First-principles data

At the MACE-MPA-0 (machine-learned potential) level, LaScTa2O8 in C2 (on the lattice of LaLuTa2O8) shows a lowest optical-branch frequency at the BZ center (negative for an imaginary mode) of 64.11 1/cm.
At the DFT-r2SCAN level, Ag2 Cl6 Na1 Tl1 in R3, no. 146 shows a density of 4.363 g/cm^3, a mean nearest-neighbour distance of 2.641 Å, a cell parameter a of 6.854 Å, a lattice parameter c of 18.41 Å and an average distance from the Tl site to its 6 nearest neighbors of 2.624 Å.
According to B3LYP+SOC, thortveitite-type In2Ge2O7 in C2/m, no. 12 has a calculated bandgap of 4.12 eV. Experimentally, In2Ge2O7 (C2/m) has a band gap of 4.43 eV.
According to DFT-r2SCAN, Be2 Br5 Cl1 Cs2 in Cm, no. 8 has a ΔE_f of -1.74 eV atom⁻¹.
According to DFT-PBEsol, Ni2 Pd1 Sn1 in P4/mmm, no. 123 has a B_0 of 185 GPa.
According to DFT-r2SCAN, K1 Nb1 O3 in Amm2, no. 38 (+0.8% biaxial strain in the (010) plane) has a distance from oxygen to the furthest atom in its first coordination sphere of 2.010 Å and an ε_⊥ (normal to the (010) plane) of -0.413 %.
At the DFT-r2SCAN level, HgSb2Se2Cl2 in C2/m (+1.6% biaxial strain in the (001) plane) shows a distance from selenium to the furthest atom in its first coordination sphere of 2.801 Å and an ε_⊥ (normal to the (001) plane) of -1.576 %.
At the PET-OMat-S (machine-learned potential) level, Pd2 Pt1 Sc2 Zr1 in Immm, no. 71 shows a V/N of 19.1 Å³/atom.
According to DFT-PBEsol, C1 Ga1 Nb1 Zr1 in P-6m2, no. 187 has a lowest optical-branch frequency at the BZ center (negative for an imaginary mode) of 76.59 1/cm, an ab-plane electron-phonon resistivity at 300 K of 40.27 uOhm cm, a ρ_ph(300 K) along c of 59.93 uOhm cm, an electron-phonon coupling parameter of 0.378 and an electron mean free path λ (300 K) of 5.636 nm.
According to DFT-PBEsol, Al4 Cu1 In1 O8 in R3m, no. 160 (remark: without LO-TO splitting) has a top zone-centre optical mode of 728 1/cm.
According to evGW0@r2SCAN, Br3 Rb1 in P-1, no. 2 (on the lattice of KBr3) has a calculated bandgap of 4.36 eV.
At the DFT-HSE06 level, Sc2 Ti1 Zn1 in P4/mmm, no. 123 shows a ΔE_f of -0.13 eV atom⁻¹.
At the DFT-r2SCAN level, Al1 Cu1 in P6/mmm, no. 191 (-2.4% uniaxial strain along [1-100]) shows a lowest optical-branch frequency at the BZ center (negative for an imaginary mode) of 72.07 1/cm.
At the r2SCAN+SOC level, Mg2 Pd3 Sc4 Zn3 in Imm2, no. 44 (remark: doubtful: it includes the strain energy of another functional's geometry) shows a ΔE_f of -0.60 eV atom⁻¹.
According to MS-PBEl, IrPt4 in I4/m (-2% uniaxial strain along [110]) has a V/N of 14.6 Å³/atom.
According to MACE-MPA-0 (machine-learned potential), Mg4Zn2S3Se3 in P3m1 has a V/N of 24.1 Å³/atom.
According to r2SCAN+D3(BJ), BaLaSi2 in Cmcm has a DOS near E_F (about ±0.2 eV) of 0.665 states/eV per atom.
According to DFT-HSE06, Al1 Ga1 O3 in R-3, no. 148 has a calculated bandgap of 6.00 eV. Experimentally, Al1 Ga1 O3 (alloy, R-3c) has a band gap of 6.45 eV (film, XPS energy-loss onset).
According to WC, Li2 Mg2 P1 Sb1 in P4mm, no. 99 has a calculated bandgap of 0.76 eV.
According to HISS, B1 Ga3 In2 P6 in Pmm2, no. 25 (on the lattice of In2Ga3BAs6) has a calculated bandgap of 1.47 eV.
According to DFT-HSE06, GaAl4As4Sb in Imm2 has a calculated minimum vertical band gap of 1.849 eV.
According to DFT-PBEsol, Pd2 Ta5 in I4/mmm, no. 139 has a lowest optical-branch frequency at the BZ center (negative for an imaginary mode) of 69.20 1/cm.
According to optB88-vdW, Ag1 Ca1 Mg1 Y1 in F-43m, no. 216 (remark: without LO-TO splitting) has a top zone-centre optical mode of 233 1/cm.
According to DFT-r2SCAN, Ba1 Ge4 Ir4 Sr1 in Cmmm, no. 65 has a calculated bandgap of 0.00 eV.
At the DFT-PBEsol level, Mo3 S2 Se6 V1 in P3m1, no. 156 shows a magnetic moment per atom of 0.07 Bohr magnetons per atom.
According to DFT-PBEsol, Mg5ZnS2Te4 in P3m1 (-1.2% biaxial strain in the (0001) plane) has a calculated minimum vertical band gap of 1.482 eV.
At the DFT-HSE06 level, PtAgZn6 in P-6m2 shows a calculated bandgap of 0.00 eV.
At the DFT-PBEsol level, La4SnGe3 in Cm (-1% biaxial strain in the (010) plane) shows a lowest optical-branch frequency at the BZ center (negative for an imaginary mode) of 61.45 1/cm.
At the DD-RSH-CAM level, ordered Mg0.75Zn0.25O in Pmmm, no. 47 (-3% uniaxial strain along [010]) shows a calculated minimum vertical band gap of 7.226 eV.
According to r2SCAN+rVV10, Ba1 Cr1 F6 in R-3m, no. 166 (at 4 GPa) has a spin polarisation near the Fermi level of 100 % and a maximum site-projected spin moment of 1.771 Bohr magnetons.
According to DFT-HSE06, Au2 S1 Sn1 Te3 Zn1 in Cm, no. 8 (remark: doubtful: it includes the strain energy of another functional's geometry) has a ΔE_f of -0.23 eV atom⁻¹.
According to DFT-r2SCAN, Cu2HgPbS4 in I-42m (at 3 GPa) has a lowest optical-branch frequency at the BZ center (negative for an imaginary mode) of 41.13 1/cm.